{"formula": "La4Au2O9", "sg": "Pbcn, no. 60", "xc": "r2SCAN, of the electrons alone, at long wavelengths", "birefringence δ": 0.195, "refractive index": 2.198}
{"formula": "YSnF7", "sg": "P21, no. 4", "xc": "r2SCAN0, of the electrons alone, at long wavelengths", "birefringence δ": 0.009, "refractive index": 1.425}
{"formula": "Ba3Mo2O9", "sg": "R-3c, no. 167", "xc": "HSE06, of the electrons alone, at long wavelengths", "birefringence δ": 0.033, "refractive index": 1.968}
{"formula": "Sc2GeS4", "sg": "Pnma, no. 62", "xc": "HSE06, of the electrons alone, at long wavelengths", "birefringence δ": 0.147, "refractive index": 2.766}
{"formula": "Y2Zr2O7", "sg": "Fd-3m", "xc": "r2SCAN, of the electrons alone, at long wavelengths", "birefringence δ": 0.000, "refractive index": 2.090}
{"formula": "InNb3O9", "sg": "P21", "xc": "r2SCAN, of the electrons alone, at long wavelengths", "birefringence δ": 0.052, "refractive index": 2.326}
{"formula": "Sr3Mo2O9", "sg": "C2/c, no. 15", "xc": "HSE06, of the electrons alone, at long wavelengths", "birefringence δ": 0.109, "refractive index": 2.014}
{"formula": "Ag2HgGeS4", "sg": "Pc, no. 7", "xc": "r2SCAN, of the electrons alone, at long wavelengths", "birefringence δ": 0.071, "refractive index": 2.710}
{"formula": "Cs2Te2", "sg": "Pbam, no. 55", "xc": "HSEsol, of the electrons alone, at long wavelengths", "birefringence δ": 0.301, "refractive index": 2.198}
{"formula": "2H-SnS2", "sg": "P-3m1", "xc": "HSE06+D3, of the electrons alone, at long wavelengths", "birefringence δ": 0.388, "refractive index": 2.606, "measured": "size of the birefringence 0.69 (CdI2 type, single crystal, at 690 nm), refractive index 2.85 (in the basal plane)"}
{"formula": "LiNiPO4", "sg": "Pnma, no. 62", "xc": "HSE06, on the structure from r2SCAN+U, of the electrons alone, at long wavelengths", "birefringence δ": 0.024, "refractive index": 1.727, "measured": "refractive index 1.713 (single crystal, at 632.8 nm, greatest principal value, Brewster angle)"}
{"formula": "Hg2GeSiP4", "sg": "I-4, no. 82", "xc": "r2SCANh, of the electrons alone, at long wavelengths", "birefringence δ": 0.054, "refractive index": 3.440}
{"formula": "CaNb2O4", "sg": "Pbcm", "xc": "PBE0, of the electrons alone, at long wavelengths", "birefringence δ": 1.181, "refractive index": 2.769}
{"formula": "Ca2Mo3O8", "sg": "P-1, no. 2", "xc": "HSE06, on the structure from r2SCAN+U, of the electrons alone, at long wavelengths", "birefringence δ": 0.484, "refractive index": 2.135}
{"formula": "Cs2Hf2O5", "sg": "C2/m, no. 12", "xc": "r2SCAN0, of the electrons alone, at long wavelengths", "birefringence δ": 0.046, "refractive index": 1.729}
{"formula": "2H-YCuO2", "sg": "P63/mmc, no. 194", "xc": "r2SCANh, of the electrons alone, at long wavelengths", "birefringence δ": 0.153, "refractive index": 2.076}
{"formula": "NaNbO2", "sg": "P63/mmc, no. 194", "xc": "r2SCANh, of the electrons alone, at long wavelengths", "birefringence δ": 1.332, "refractive index": 2.755}
{"formula": "MgCd2Te3", "sg": "Cc, no. 9", "xc": "r2SCAN, of the electrons alone, at long wavelengths", "birefringence δ": 0.007, "refractive index": 2.538}
{"formula": "Al2HfO5", "sg": "Cmcm, no. 63", "xc": "PBE0, of the electrons alone, at long wavelengths", "birefringence δ": 0.068, "refractive index": 1.796}
{"formula": "SrZnB2O5", "sg": "C2", "xc": "PBE0, of the electrons alone, at long wavelengths", "birefringence δ": 0.112, "refractive index": 1.654}
{"formula": "FeB2", "sg": "Pnma, no. 62", "xc": "r2SCAN, of the electrons alone, at long wavelengths", "birefringence δ": 0.652, "refractive index": 5.511}
{"formula": "NaNb3O8", "sg": "P21/c, no. 14", "xc": "HSE06, of the electrons alone, at long wavelengths", "birefringence δ": 0.091, "refractive index": 2.123}
{"formula": "gamma-Y2Si2O7", "xc": "r2SCAN, of the electrons alone, at long wavelengths", "birefringence δ": 0.055, "refractive index": 1.757, "measured": "Y2Si2O7 (phase not stated): refractive index 1.738 (at 589 nm, middle principal value)"}
{"formula": "chalcopyrite BeGeAs2", "xc": "HSEsol, of the electrons alone, at long wavelengths", "birefringence δ": 0.012, "refractive index": 3.249}